1. rhombohedral In2O3 (indium oxide) in R-3, No. 148, +3.6% [0001]/[11-20] shear strain: r²SCAN (remark: doubtful) orientationally averaged effective hole mass (harmonic average) 1.960 m_0
2. rhombohedral CoPt2Cu2 in R3m, No. 160, uniaxial [11-20] strain of +3%: PBEsol net magnetic moment μ 0.4 μB/atom
3. ilmenite-type zinc metagermanate, P = 1.5 GPa: PET-OMAD-S (machine-learned potential) cell volume per atom 10 Å3/atom
4. HfZrSe2Te2, ultrathin sheet, +3% in-plane biaxial strain: PBEsol vacuum work function 4.9 eV
5. cubic rhenium trioxide, uniaxial [001] strain of -1%: PBE average band velocity magnitude at E_F 8.618 10⁵ m/s, E_strain 2.688 meV/atom, uniaxial stress (tension positive) -6.542 GPa
6. CuPt-type InGaP2: TPSS cell volume per atom 23 Å3/atom
7. rock salt cobalt(II) oxide: PBEsol (remark: not the ground state) average band velocity magnitude at E_F 1.273 10⁵ m/s, spin polarisation in the vicinity of the Fermi level -79.35 %, C44 -35.75 GPa, maximum spin magnetic moment on a single atom 2.490 μB; vs experiment: C44 83 GPa (single crystal, 298 K), ordered moment 3.8 μB (for Co, bulk)
8. tetragonal Mn3SnN in P-4m2, No. 115: LAK net magnetic moment μ 0.0 μB/atom; vs experiment: Mn3SnN (perovskite, Pm-3m): saturation moment per atom 0.396 μB (ferromagnetic, per Mn atom)
9. wurtzite cadmium telluride in P63mc, No. 186: Stillinger-Weber (force field) (remark: without LO-TO splitting) maximum zone-center phonon frequency (no LO-TO splitting) 204 1/cm; vs experiment: CdTe (F-43m): highest zone-centre phonon 141 cm⁻¹ (Raman scattering)
10. orthorhombic Na2GeO3 (sodium germanate) in Cmc21, No. 36, (001) plane strained biaxially by +2.25%, remaining dimensions unchanged: PBEsol mean NN distance 1.964 angstrom, minimum first-shell distance around O 1.738 angstrom, maximum distance from O to its first-shell neighbors 1.839 angstrom
11. tetragonal Ba2CuMoSe6 in I4/m, No. 87: PBEsol mean density of states in a window of roughly ±0.2 eV centred on E_F 0.457 states/eV per atom, spin polarisation in the vicinity of the Fermi level 81.60 %, maximum spin magnetic moment on a single atom 1.029 μB
12. W4CrN5 in I4/m, at 3 GPa: r²SCAN (remark: doubtful) spin polarisation in the vicinity of the Fermi level 29.29 %
13. tetragonal Ni3Fe in I4/mmm, No. 139, uniaxial strain ∥ [110]: +1.5%, transverse dimensions constant: PBE mean density of states in a window of roughly ±0.2 eV centred on E_F 1.028 states/eV per atom, average band velocity magnitude at E_F 2.355 10⁵ m/s, spin polarisation in the vicinity of the Fermi level -68.67 %, maximum spin magnetic moment on a single atom 2.845 μB, E_strain 2.381 meV/atom, uniaxial stress (tension positive) 4.774 GPa; vs experiment: unstrained Ni3Fe (Cu3Au type, Pm-3m): ordered moment 2.99 μB (for Fe, ordered state)
14. WMoSe4, ultrathin sheet, +1.6% in-plane biaxial strain: HSE06@PBE computed band gap 1.8 eV
15. orthorhombic Pb2SbVO6 in Amm2, No. 38: PBEsol (remark: doubtful: the run may have ended in a false, metastable or unconverged electronic or spin state) mean density of states in a window of roughly ±0.2 eV centred on E_F 0.298 states/eV per atom, spin polarisation in the vicinity of the Fermi level 83.20 %, maximum spin magnetic moment on a single atom 1.428 μB
16. rhombohedral MnHfO3 in R3c, No. 161: LDA (remark: not the ground state) maximum spin magnetic moment on a single atom 3.952 μB